Simulation summary

DFT-r2SCAN run on zinc selenide (Pmmn, No. 59) finished: calculated band gap = 1.85 eV [experiment: ZnSe (F-43m): band gap 2.82 eV]
PBEsol+D3(BJ)+SOC run on HfTeCl₂ (R3m, No. 160) finished: average electron effective mass = 0.50 m0
r2SCAN+D3(BJ) run on InGaSSe (P3m1, No. 156) finished: unit-cell edge length a = 3.799 Å, c lattice constant = 8.118 Å, D_calc = 4.836 g/cc, mean distance to the closest neighbouring atom = 2.497 Å, average distance from Se to its 3 nearest neighbors = 2.594 Å
DFT-r2SCAN run on Ga₄PAs₃ (P4̄m2, No. 115) finished: E_f = -0.47 eV per atom
DFT-r2SCAN run on CdSbP (C2, No. 5) finished: orientationally averaged effective hole mass (harmonic average) = 0.179 m0
DFT-r2SCAN run on Cd3BiClI2 (Pm) finished: orientationally averaged effective hole mass (harmonic average) = 0.126 m0
DFT (LDA) run on LaAlSn2 (P-3m1) finished: E_f = -0.43 eV per atom
DFT (LDA) run on gallium aluminum phosphide (Ga₃AlP₄) (Amm2, No. 38) finished: atomic volume = 19.8 Å³ per atom
N12 run on magnesium orthogermanate (Cmc2₁, No. 36), at 5 GPa finished: calculated smallest valence-to-conduction band gap at the same k-point = 3.888 eV [experiment: Mg2GeO4 (spinel, Fd-3m): optical gap 5.1 eV (film, spectroscopic ellipsometry)]
DFT-r2SCAN run on Ru-Rh-Al compound RuRh₄Al₅ (P4/mmm, No. 123) finished: D_calc = 8.146 g/cc, mean distance to the closest neighbouring atom = 2.556 Å, unit-cell edge length a = 2.981 Å, c lattice constant = 14.86 Å, ⟨d⟩ from the Rh site to its 14 NNs = 2.755 Å
DFT-PBEsol run on Sc-Pd-Sn compound ScPdSn (P6₃mc, No. 186) finished: E_f = -0.87 eV per atom
HSE12s run on Ba-Pt-Au compound BaPt₂Au₃ (Cmmm, No. 65) finished: atomic volume = 21.0 Å³ per atom